DFT results

germanium monoselenide (GeSe), 2D form by HSE03 → E_vac − E_VBM 4.41 eV
MgCu2-type LuAl₂, on the lattice of ScAl2 by DFT-PBE → N(E) within ~0.2 eV of EF 0.579 states/eV per atom, arithmetic mean of the Voigt and Reuss shear moduli 75.43 GPa, polycrystalline Young's modulus (Hill) 183.4 GPa, C11 222.1 GPa, C12 50.26 GPa, C44 69.14 GPa
W₂MoSi₆ [C222], +0.75% biaxial strain in the (001) plane by MACE-MPA-0 (machine-learned potential) → softest optical mode frequency at q = 0 (negative if unstable) 121.8 cm^-1
Mg2Hg3SeTe4 [Imm2] by PET-MAD-S 1.6 (machine-learned potential) → mean atomic volume 33.6 Å³ per atom
ordered GeHf₀.₅Ti₀.₅O₃ [Fm3̄m] by r²SCAN+rVV10 → average electron effective mass 0.29 m_e
defect chalcopyrite cadmium thioaluminate, +1% biaxial strain in the (110) plane by DFT-PBEsol → E_strained − E_unstrained 1.006 meV per atom, mean biaxial stress (tension positive) 0.826 GPa
MgCNi₃ [Pm3̄m], -0.8% uniaxial strain along [001] by DFT-PBE → theoretical bandgap energy 0.00 eV [expt.: unstrained MgCNi3 (perovskite, Pm-3m): band gap 0 eV (a metal, no gap)]
ordered MgTe₀.₅S₀.₅ [P4/mmm] by DFT-PBE → C33 111.0 GPa, C44 35.98 GPa, νH 0.229, longitudinal wave velocity of the polycrystalline aggregate 5.256 km s⁻¹, aggregate shear-wave velocity VS 3.115 km s⁻¹, Debye temperature (elastic) 363.8 K
Sn₂CGe [R3m] by WC → N(E) within ~0.2 eV of EF 0.180 states/eV per atom, average Fermi velocity 4.464 10⁵ m/s
Ga₂NP [P4̄m2], -2.4% uniaxial strain along [100] by PET-MAD-S 1.6 (machine-learned potential) → mean atomic volume 15.3 Å³ per atom
PdS2 [P63/mmc] by DFT-PBE (remark: doubtful) → N(E) within ~0.2 eV of EF 0.304 states/eV per atom
TiSSe [C2/m] by DFT-PBE (remark: doubtful: it includes the strain energy of another functional's geometry) → ΔHf -1.22 eV atom⁻¹
Sb₂V₂P₃Cl₃ [Pmm2], at 2 GPa by DFT-PBEsol → N(E) within ~0.2 eV of EF 0.734 states/eV per atom, spin polarization P close to the Fermi level 23.28 %, highest spin moment of any atom 1.515 μ_B
Pb2InNbO6 [Amm2] by DFT-PBE → reciprocal of the direction-averaged inverse hole effective mass 0.782 m_e, arithmetic mean of the Voigt and Reuss shear moduli 23.57 GPa, polycrystalline Young's modulus (Hill) 64.04 GPa, νH 0.358, longitudinal wave velocity of the polycrystalline aggregate 3.681 km s⁻¹
hcp Hf [P63/mmc] by DFT-PBEsol → mean atomic volume 21.7 Å³ per atom [expt.: volume 22.38 Å³/atom (diffraction)]
Mn₂RuPtP₂ [Pmn2₁] by DFT-PBEsol → N(E) within ~0.4 eV of EF 0.445 states/eV per atom, spin polarization P close to the Fermi level -21.93 %, highest spin moment of any atom 2.934 μ_B
Cd2SSe [P4/mmm], started as P4/mmm by TPSS (remark: doubtful) → N(E) within ~0.2 eV of EF 0.054 states/eV per atom
Ga₆P₅As [Cm] by DFT-PBEsol (remark: doubtful) → average electron effective mass 0.31 m_e
AlSc₂Ga₃N₆ [P3m1], +2% uniaxial strain along [0001], other dimensions held by DFT-PBEsol → reciprocal of the direction-averaged inverse hole effective mass 0.712 m_e, E_strained − E_unstrained 5.623 meV per atom, applied uniaxial stress (σ > 0 for tension) 9.327 GPa
epsilon-iron monosilicide [P2₁3] by DFT-PBE (remark: without LO-TO splitting) → maximum zone-center phonon frequency (no LO-TO splitting) 466 cm^-1 [expt.: highest zone-centre phonon 454 cm⁻¹ (cubic B20, single crystal, 4 K, far-infrared reflectivity)]
body-centered cubic metallic lead by DFT-PBE → ρ 10.76 g/cm^3, average nearest-neighbour interatomic distance 3.463 Å, cell parameter a 3.999 Å, average nearest-neighbor distance at the 8-coordinate Pb site 3.463 Å [expt.: Pb (fcc, Fm-3m): density 11.4 g/cm³ (293 K)]
ordered W₀.₁₂₅Mo₀.₈₇₅ [P2/m] by EAM (force field) → bulk modulus B0 276 GPa
CoPtNi [Imm2], +2% biaxial strain in the (001) plane by EAM (force field) → mean atomic volume 12.2 Å³ per atom
LiAgO [F-43m] by DFT (LDA) (remark: without LO-TO splitting) → maximum zone-center phonon frequency (no LO-TO splitting) 263 cm^-1